crystal, space group, case, theory, remark, mean atomic volume [A^3/atom], experiment
Fe3Si, Pm-3m, -, revTPSS, -, 11, Fe3Si (Fm-3m): volume 11.24 Å³/atom (diffraction)
La-Ru-Sn compound LaRu3Sn2, #191, -, PET-OMat-S (machine-learned potential), -, 20, -
NbW6MoPt4, Pm, +2% biaxial strain in the (010) plane, PBEsol, -, 16, -
Ga5PAs4, #160, "(0001) biaxial strain, ε = +1%", GFN1-xTB (tight binding), -, 24, -
BiGaN2 (bismuth gallium nitride), #156, -, PBE, -, 16, -
Ca3FeN3 (calcium iron nitride), #176, "(0001) biaxial strain, ε = -0.5%", PBEsol, -, 15, -
Co-Fe compound CoFe, #187, -, MEAM (force field), not the ground state, 11, CoFe (Pm-3m): volume 11.66 Å³/atom (diffraction)
Cd3Hg2S3Se2, R3m, -1% biaxial strain in the (0001) plane, PBE, -, 27, -
HfTi6C7 (hafnium titanium carbide), #166, "(0001) biaxial strain, ε = -1.5%", GFN1-xTB (tight binding), -, 10, -
Lu2Ge2O5, P-3m1, at 4.5 GPa, PBEsol, -, 13, -
TaPt2Te6 (tantalum platinum telluride), #12, -, PBEsol, -, 26, -
Hf2SnSiO8, #119, uniaxial [110] strain of -2.4%, PET-OMAD-S (machine-learned potential), -, 12, -
W3MoO12 (tungsten molybdenum oxide), #38, uniaxial [100] strain of -2%, PBEsol, -, 14, -
CdGe2ZnSe4, #99, under an applied pressure of 3 GPa, optB88-vdW, -, 23, -
Li2NbVF6, R3, -, LDA, doubtful, 10, -
Pb4SSe2Te, #12, uniaxial [010] strain of -1%, GFN1-xTB (tight binding), -, 26, -
zinc-blende SiGe, -, -, GFN1-xTB (tight binding), -, 23, -
titanium dichloride (TiCl2), #225, -, SevenNet-l3i5 (machine-learned potential), -, 21, -
W3Ru, P2/m, -, PET-OMat-S (machine-learned potential), -, 16, -
rock-salt lead(II) selenide, #225, -, rev-vdW-DF2, -, 29, "volume 28.45 Å³/atom (120 K, diffraction)"
WN, I4/mmm, +1.2% biaxial strain in the (001) plane, PET-OMAD-S (machine-learned potential), -, 12, unstrained WN (P-6m2): volume 10.23 Å³/atom (diffraction)
chromium monophosphide (CrP), #194, -, LDA, -, 12, CrP (Pnma): volume 12.47 Å³/atom (diffraction)
SnPbGe2Si16, Pm, +1.5% biaxial strain in the (001) plane, PET-OMat-S (machine-learned potential), -, 23, -
SnGeSiS6, #9, under an applied pressure of 3 GPa, PET-OMat-S (machine-learned potential), -, 23, -